| crystal | symmetry | case | lab value | functional | volume [Å³/atom] |
|---|---|---|---|---|---|
| TaWN₂ | Imm2, #44 | - | - | MACE-MPA-0 (machine-learned potential) | 10.4 |
| wurtzite boron monophosphide | - | - | BP (F-43m): volume 11.68 Å³/atom (diffraction) | PBEsol | 11.6 |
| Au5Sn | R32 | +0.75% biaxial strain in the (0001) plane | unstrained Au5Sn (R32): volume 17.88 Å³/atom (diffraction) | PET-OMat-S (machine-learned potential) | 19.0 |
| normal spinel magnesium gallium oxide | - | - | - | PBE | 11.0 |
| Cd₂SiGeO₆ | R-3, #148 | - | - | PET-OMat-S (machine-learned potential) | 10.2 |
| ZnHgH₃F | Amm2, #38 | - | - | PBE+D3(BJ) | 12.4 |
| Ag2Sb2S3Te3 | Cm | - | - | PBEsol | 27.5 |
| TaVO₅ | P2/m, #10 | at 10 GPa | TaVO5 (Pnma) at ambient pressure: volume 16.19 Å³/atom (diffraction) | PET-OMat-S (machine-learned potential) | 11.9 |
| CaSnHf2O6 | Amm2 | - | - | PBEsol | 13.4 |
| WMoSe₄ | Pmma, #51 | (100) biaxial strain, ε = +1% | - | PBE+D3(BJ) | 20.1 |
| CdZnTe2 | P-4m2 | - | - | PET-OMAD-S (machine-learned potential) | 31.0 |
| Pb2OFCl | Cmme | - | volume 20.66 Å³/atom (diffraction) | MACE-MPA-0 (machine-learned potential) | 22.3 |
| Hf₂WMo₃N₆ | P3m1, #156 | at 6 GPa | - | PBEsol | 10.2 |
| LaTaO₄ (lanthanum orthotantalate) | P2/c, #13 | uniaxial strain ε = -1% along [001] | unstrained LaTaO4 (Cmc21): volume 13.70 Å³/atom (diffraction) | r2SCAN | 13.8 |
| Ga₃N₂P | P3m1, #156 | (0001) biaxial strain, ε = -3% | - | PET-OMAD-S (machine-learned potential) | 13.3 |
| In2GaAlN4 | Cm | - | - | PBE | 13.5 |
| Nb₃MoSe₈ | Pmm2, #25 | - | - | rev-vdW-DF2 | 21.6 |
| Sc₄N₃F₃ | C2, #5 | uniaxial strain ε = +1% along [100] | - | PET-MAD-S 1.6 (machine-learned potential) | 12.9 |
| TiNiGe | Pnma, #62 | at 3 GPa | - | r2SCAN | 13.5 |
| Zn₂TiSnO₆ | R3, #146 | - | - | PBEsol | 10.7 |
| IrAgCdSn | P2₁, #4 | - | - | PBE | 19.3 |
| BaHfFe₂Si₂ | P4mm, #99 | (100) biaxial strain, ε = -0.8% | - | LDA | 18.8 |
| IrPt₃Si₄ | Pm, #6 | (010) biaxial strain, ε = -1.2% | - | PET-MAD-S 1.6 (machine-learned potential) | 14.7 |
| In₂Ga₃AlAs₆ | P1, #1 | (001) biaxial strain, ε = -2.4% | - | PET-OMAD-S (machine-learned potential) | 23.6 |